DFT results

When trigonal Ga<sub>2</sub>As<sub>2</sub>H<sub>2</sub>ICl in P3m1 is calculated with HSEsol, the formation energy per atom is -0.43 eV atom⁻¹. When orthorhombic Cd<sub>2</sub>GaSbS<sub>2</sub> in Cmc2<sub>1</sub> is calculated with HSE06, the computed direct band gap is 1.70 eV and the computed band-gap energy (incl. SOC) is 1.61 eV. When orthorhombic CdTe<sub>2</sub> in Pbca (temperature: 600, bands: hse06, carriers: electrons, doping: 19) is calculated with strained cells' stresses (r²SCAN+rVV10), the longitudinal modulus C<sub>L</sub> as entered in AMSET is 62 GPa. When Ba4Bi3CdO12 in R-3c (wavelength: 555, thickness: 200) is calculated with r²SCAN, from the optical spectrum, the conduction-electron plasma energy is 2.44 eV. When cubic PdGeSe in P2<sub>1</sub>3 is calculated with HSE06, the computed direct band gap is 0.65 eV. When monoclinic KTl<sub>3</sub>Cu<sub>4</sub>O<sub>4</sub> in Cm is calculated with r²SCAN+U, the bulk modulus is 28 GPa. We ran Boltzmann equation in the hybrid HSE06 on MgZnS2 in I-42d (temperature: 300) and found that its orientationally averaged κ<sub>ph</sub> at T = 300 K from the BTE with HSE06 force constants is 14.79 W/m-K, its smallest eigenvalue of κ<sub>lat</sub> (HSE06, phonon BTE, T = 300 K) is 14.39 W/m-K, its anisotropy factor κ<sub>lat</sub>(max)/κ<sub>lat</sub>(min) at T = 300 K from the BTE with the HSE06 hybrid functional is 1.08, its mean relative phonon linewidth at 300 K (BTE, HSE06) is 0.98 % and its relative weight of the Wigner coherence term in κ<sub>lat</sub> at 300 K (BTE with the HSE06 hybrid functional) is 1.35 %. We ran r²SCAN+U on O3-type NaCoO<sub>2</sub> (temperature: 300, grain: 20) and found that its maximum directional κ<sub>L</sub> at 300 K from the r2SCAN+U phonon Boltzmann transport equation is 53.03 W/m-K, its average lattice thermal conductivity of the isotopically pure crystal at 300 K (BTE, r2SCAN+U) is 40.75 W/m-K, its four-phonon scattering fraction for heat-carrying modes at 300 K from the Boltzmann transport equation with r2SCAN+U is 9.0 %, its phonon mean free path at 50% cumulative lattice thermal conductivity at 300 K (BTE, r2SCAN+U) is 50.8 nm, its κ<sub>L</sub> along a at 300 K (BTE, r2SCAN+U) is 53.03 W/m-K and its lattice thermal conductivity along the b axis at 300 K (BTE, r2SCAN+U) is 53.03 W/m-K. Experimentally, NaCoO2 (R-3m) has a thermal conductivity of 37 W/(m K) (in the basal plane, 300 K). We ran r2SCAN on tetragonal LiGa<sub>2</sub>AsSe<sub>2</sub> in I-4m2 and found that its electronic dielectric permittivity ε<sub>el</sub> (r2SCAN meta-GGA) is 6.89. We ran r2SCAN on orthorhombic Zr<sub>3</sub>CdO(001) surface in Cmcm and found that its surface energy γ is 1.66 J m⁻². When AlGaRe2Si2 in P4mm is calculated with HSEsol, of the electrons alone, at long wavelengths, the n<sub>max</sub> − n<sub>min</sub> is 0.228 and the refractive index n is 4.027. When rhombohedral ordered GeTe<sub>0.5</sub>S<sub>0.5</sub> in R3m is calculated with r²SCAN+rVV10, the formation energy per atom is -0.09 eV atom⁻¹. We ran r²SCAN+rVV10 on BaAg in Cmcm and found that its V/N is 35.4 Å³/atom. Measurements on BaAg (Pnma) find a volume of 35.86 Å³/atom (diffraction). When hexagonal ordered Hf<sub>0.5</sub>Zr<sub>0.5</sub>B<sub>2</sub> in P6/mmm (spin-orbit: if heavy) is calculated with the bands' velocities (r²SCAN, with PBEsol's spin-orbit correction), the plasma frequency (r2SCAN, with any SOC correction) is 4.52 eV. We ran HSE06 on LaAc3Al4O12 in Im-3m and found that its computed band-gap energy is 5.41 eV. We ran r²SCAN, of the electrons alone, at long wavelengths on hexagonal Na<sub>6</sub>BeO<sub>4</sub> in P6<sub>3</sub>mc and found that its n<sub>max</sub> − n<sub>min</sub> is 0.021 and its refractive index n is 1.681.